[PET-OMat-S (machine-learned potential)] B19 WIr: volume = 15 Å³ per atom; vs lab value: volume 14.78 Å³/atom (diffraction)
[HSE06] orthorhombic Nb6VAl (space group No. 65): volume = 17 Å³ per atom
[PBEsol] beta-ZrSi (space group Cmcm), +1.2% uniaxial strain along [010]: volume = 17 Å³ per atom; vs lab value: unstrained ZrSi (Cmcm): volume 17.49 Å³/atom (diffraction)
[PBEsol] tetragonal BeZnTe2 (space group No. 115): volume = 25 Å³ per atom
[r²SCAN] trigonal GaBAs2 (space group No. 156), +2.4% biaxial strain in the (0001) plane: volume = 19 Å³ per atom
[HSE06] NbW3 (space group P4/mmm): volume = 16 Å³ per atom
[PBEsol] rhombohedral PtNiGe2Si2 (space group No. 166), -1.2% uniaxial strain along [0001]: volume = 16 Å³ per atom
[HSE06] tetragonal FeCu4S4 (space group No. 121), +3% uniaxial strain along [001]: volume = 17 Å³ per atom